First-principles data

Formula  Space group  Method  Volume [Å³ per atom]  measured
SnGe$_2$C$_4$Si  I$\bar{4}$, No. 82  r2SCAN meta-GGA  12.4  -
Ti2In  Cmcm  DFT (PBEsol)  17.9  -
TiAu$_2$Al  Fm$\bar{3}$m, No. 225  MACE-MPA-0 (machine-learned potential)  16.8  -
LaYP2  R-3m  MACE-MPA-0 (machine-learned potential)  25.1  -
Ti$_3$NbAl$_6$Pt$_6$  Pmm2, No. 25  DFT (PBEsol)  15.2  -
CaZnTeO5  C2/c  r2SCAN meta-GGA  13.0  -
MnB  I4$_1$/amd, No. 141  MACE-MPA-0 (machine-learned potential)  7.8  MnB (Pnma): volume 8.59 Å³/atom (300 K, diffraction)
Hf5Ru6Sn  Immm  PET-MAD-S 1.6 (machine-learned potential)  16.8  -